Calculated properties

## alpha-NbPd$_{3}$, pH: 7
a Pourbaix diagram (r2SCAN, with tabulated energies of ions and oxides) results
Pourbaix decomposition energy at pH 7 and 0.6 V: 1.06 eV atom⁻¹
fraction of non-O, non-H atoms dissolved or released as gas at pH 7 and 0.6 V: 0.0 %
volume of oxygen-bearing solid decomposition products relative to the original volume at 0.6 V and pH 7: 0.7